{"compound": "Sr2CdSbP", "space_group": "Cmc2_1", "method": "r2SCAN+rVV10", "V/N [Å^3/atom]": 30}
{"compound": "CsRbCu2Se2", "space_group": "Amm2", "method": "r2SCAN+rVV10", "V/N [Å^3/atom]": 34}
{"compound": "SrGa2H2", "space_group": "P-3m1", "method": "r2SCAN+rVV10", "V/N [Å^3/atom]": 15, "experiment": "volume 15.71 Å³/atom (diffraction)"}
{"compound": "LaMgSi2", "space_group": "I4_1/amd", "method": "r²SCAN", "V/N [Å^3/atom]": 22}
{"compound": "Cs2PbHgBr6", "space_group": "Fm-3m", "method": "r2SCAN+rVV10", "V/N [Å^3/atom]": 37}
{"compound": "wurtsalt ZnZrN2", "method": "r2SCAN+D4", "V/N [Å^3/atom]": 12}
{"compound": "Hf2TiC2F2", "space_group": "R-3m", "method": "r2SCAN+rVV10", "V/N [Å^3/atom]": 12}
{"compound": "nitrogen oxychloride", "space_group": "Pnma", "method": "HSE06+D3", "V/N [Å^3/atom]": 21}
{"compound": "Sb5Te4", "space_group": "C2/m", "system": "treated as non-magnetic", "method": "r²SCAN", "V/N [Å^3/atom]": 33}
{"compound": "LuNi2Si2", "space_group": "I4/mmm", "method": "r²SCAN", "V/N [Å^3/atom]": 14}
{"compound": "KBa2BiO", "space_group": "P4/mmm", "method": "r2SCAN+rVV10", "V/N [Å^3/atom]": 31}
{"compound": "TlAuO2", "space_group": "I-42d", "method": "PBEsol", "V/N [Å^3/atom]": 15}
{"compound": "FeNiSn4", "space_group": "I422", "method": "r²SCAN", "V/N [Å^3/atom]": 19}
{"compound": "La3YO4F4", "space_group": "P-43m", "method": "r²SCAN", "V/N [Å^3/atom]": 15}
{"compound": "Sn2TaS2", "space_group": "R3m", "method": "vdW-DF-cx", "V/N [Å^3/atom]": 22}
{"compound": "RbKPt", "space_group": "P4/nmm", "method": "r2SCAN+rVV10", "V/N [Å^3/atom]": 34}
{"compound": "ScTiRhPd", "space_group": "F-43m", "method": "r²SCAN", "V/N [Å^3/atom]": 16}
{"compound": "cubic boron arsenide", "method": "HSE06", "V/N [Å^3/atom]": 14, "experiment": "volume 13.63 Å³/atom (diffraction)"}
{"compound": "thorium nitride chloride", "space_group": "R-3m", "method": "HSE06", "V/N [Å^3/atom]": 24}
{"compound": "CaGa2SiO6", "space_group": "C2", "method": "r²SCAN", "V/N [Å^3/atom]": 11}
{"compound": "Ra2PdZrO6", "space_group": "R-3m", "method": "r²SCAN", "V/N [Å^3/atom]": 15}
{"compound": "KSnP", "space_group": "R-3m", "method": "r2SCAN+rVV10", "V/N [Å^3/atom]": 29}
{"compound": "Ra2MgF6", "space_group": "I4/mmm", "method": "r²SCAN", "V/N [Å^3/atom]": 16}
{"compound": "CuScTeS", "space_group": "P2_1/m", "method": "r²SCAN", "V/N [Å^3/atom]": 24}